Formula  Space group  System  observed  Functional  Remark  Magnetization M [Bohr magnetons per atom]
Sc-Nb-Fe compound ScNbFe4  P-6m2  pressure: 2.5 GPa  Sc0.5Nb0.5Fe2 (alloy, P63/mmc) at ambient pressure: saturation moment per atom 0.1433 μB (4 K, magnetometry)  r²SCAN  -  1.20
CoAg  R-3m  at 12 GPa  -  GGA-PBE  -  0.83
Fe-Pt compound FePt  Imm2  applied [100]–[010] shear of +3.6%  unstrained FePt (P4/mmm): saturation moment per atom 1.7 μB (magnetization)  GGA-PBEsol  -  1.58
FePS3  C2/m  +1.2% biaxial strain in the (001) plane  -  optB88-vdW  not the ground state  0.00